{"formula": "bismuth(III) sulfide (Bi2S3)", "case": "nanosheet, two monolayers stacked with a 180° twist, sulfur above bismuth", "xc": "HSE06@PBE", "ionization potential (IP) [eV]": 6.52}
{"formula": "Bi2AlRuO6", "sg": "R3, No. 146", "case": "(2,2) superlattice", "xc": "GGA-PBE", "magnetic moment [μB/atom]": 0.10}
{"formula": "HfSnS3Se", "sg": "P3m1, No. 156", "xc": "DFT-LDA", "theoretical bandgap [eV]": 0.36}
{"formula": "ordered Sr0.5Ca0.5FeO2", "sg": "P4/mmm, No. 123", "case": "(1,1) superlattice", "xc": "PET-OMat-S (machine-learned potential)", "elastic stiffness constant C44 [GPa]": 27.06, "Poisson's ratio νH in the Hill approximation": 0.271, "longitudinal sound speed in the polycrystalline material [km/s]": 5.995, "speed of sound (shear waves, polycrystal) [km/s]": 3.362, "elastic-constant Debye temperature TD [K]": 467.0}
{"formula": "ordered In0.5Ga0.5S", "case": "nanosheet, two monolayers stacked with a 180° twist, sulfur above indium", "xc": "PBE+rVV10L", "remark": "doubtful", "ionization potential (IP) [eV]": 6.38}
{"formula": "BaSrMn2O6", "sg": "P-6m2", "case": "1 + 1 superlattice", "xc": "r2SCAN meta-GGA", "magnetic moment [μB/atom]": 0.60}
{"formula": "ordered Ba0.5Sr0.5ZrO3", "sg": "P4/mmm, No. 123", "xc": "HSE06@PBE", "theoretical bandgap [eV]": 5.14}
{"formula": "HfNbCN", "sg": "R3m, No. 160", "xc": "GGA-PBE", "ΔEf [eV atom⁻¹]": -1.15}
{"formula": "indium monotelluride (InTe)", "case": "nanosheet, 180°-twisted bilayer, Te-on-Te stacking", "xc": "PBE+D3(BJ)", "interlayer binding energy of the bilayer [J/m2]": 0.176}
{"formula": "tantalum disulfide (TaS2)", "case": "nanosheet, 180°-twisted bilayer, S-on-S stacking", "xc": "LDA (VWN)", "N(E) within ~0.2 eV of EF [states/eV per atom]": 0.755}
{"formula": "Bi2SeTe2", "case": "nanosheet, two monolayers in the same orientation, tellurium above bismuth", "xc": "r2SCAN meta-GGA", "ionization potential (IP) [eV]": 5.30}
{"formula": "Ta2W2GeSi7", "sg": "Pm", "case": "2 + 2 superlattice", "xc": "GGA-PBE", "N(E) within ~0.4 eV of EF [states/eV per atom]": 0.237}
{"formula": "ordered NbMo0.5W0.5SSe3", "sg": "Pmm2, No. 25", "case": "(1,1) superlattice", "xc": "GFN1-xTB (tight binding)", "N(E) within ~0.4 eV of EF [states/eV per atom]": 0.560}
{"formula": "CdAg", "sg": "P-6m2, No. 187", "case": "(1,1) superlattice", "xc": "r2SCAN+D3(BJ)", "N(E) within ~0.4 eV of EF [states/eV per atom]": 0.302}
{"formula": "HCdOCl", "sg": "P63mc, No. 186", "experiment": "volume 14.87 Å³/atom (diffraction)", "xc": "SevenNet-0 (machine-learned potential)", "volume per atom [Å^3/atom]": 16.2}
{"formula": "tungsten diselenide (WSe2)", "case": "nanosheet, bilayer, 180° twist, Se above a hollow site", "xc": "rev-vdW-DF2", "electron affinity χ [eV]": 3.86}
{"formula": "PtSeTe", "case": "nanosheet, two monolayers stacked with a 180° twist, tellurium above selenium", "xc": "PBE+D3(BJ)", "remark": "doubtful", "electron affinity χ [eV]": 5.08}
{"formula": "Pt2GeSi", "sg": "Pmn21", "xc": "GGA-PBEsol", "N(E) within ~0.4 eV of EF [states/eV per atom]": 0.268}
{"formula": "NbWS2Se2", "sg": "Pm, No. 6", "case": "(1,1) superlattice", "xc": "DFT-LDA", "remark": "doubtful: it includes the strain energy of another functional's geometry", "ΔEf [eV atom⁻¹]": -0.92}
{"formula": "ordered Al0.5Ga0.5PO4", "sg": "C2, No. 5", "case": "(1,1) superlattice", "xc": "r2SCAN meta-GGA", "me* [m₀]": 0.55}
{"formula": "SnCdSe2", "sg": "R-3m, No. 166", "xc": "PET-OMat-S (machine-learned potential)", "ΔEf [eV atom⁻¹]": -0.46}
{"formula": "PbI2", "case": "sheet, two layers, parallel, I over a deeper I", "xc": "PBE+D3(BJ)", "theoretical bandgap [eV]": 2.44}
{"formula": "ordered ScGa0.5Al0.5O3", "sg": "R3, No. 146", "xc": "SevenNet-0 (machine-learned potential)", "volume per atom [Å^3/atom]": 10.5}
{"formula": "SiSSe", "case": "nanosheet", "xc": "HSE06@PBE", "remark": "doubtful", "ionization potential (IP) [eV]": 6.33}
{"formula": "ordered In0.5Ga0.5BPSb", "sg": "P3m1, No. 156", "case": "(1,1) superlattice", "xc": "PBE+D3", "hole eff. mass (directional harmonic avg.) [m₀]": 0.258}
{"formula": "Al2NP", "sg": "R3m, No. 160", "xc": "GGA-PBE", "ΔEf [eV atom⁻¹]": -0.65}
{"formula": "LaYH2O4", "sg": "Pm, No. 6", "case": "(1,1) superlattice", "xc": "r2SCAN meta-GGA", "hole eff. mass (directional harmonic avg.) [m₀]": 2.199}
{"formula": "ordered HgTe0.5Se0.5", "sg": "P3m1, No. 156", "case": "(1,1) superlattice", "xc": "r2SCAN meta-GGA", "volume per atom [Å^3/atom]": 32.7}
{"formula": "BiSbSeTe2", "case": "nanosheet", "xc": "HSE06 hybrid DFT", "theoretical bandgap [eV]": 1.14}
{"formula": "bismuth ferrite (BiFeO3)", "sg": "R3c, No. 161", "experiment": "volume 12.48 Å³/atom (diffraction)", "xc": "GGA-PBEsol", "remark": "not the ground state", "volume per atom [Å^3/atom]": 11.5}
{"formula": "ordered ZnS0.5Te0.25Se0.25", "sg": "P-4m2, No. 115", "case": "(1,1) superlattice", "xc": "GGA-PBEsol", "theoretical density [g/cm^3]": 5.030, "⟨dNN⟩ [Å]": 2.391, "a [Å]": 3.971, "c-axis lattice parameter [Å]": 11.14, "mean nearest-neighbour (NN) distance of selenium for a coordination number of 4 [Å]": 2.434, "mean nearest-neighbour (NN) distance of tellurium for a coordination number of 4 [Å]": 2.569}
{"formula": "ordered Cd0.5Zn0.5Se0.5S0.5", "sg": "R3m, No. 160", "xc": "Stillinger-Weber (force field)", "volume per atom [Å^3/atom]": 23.6}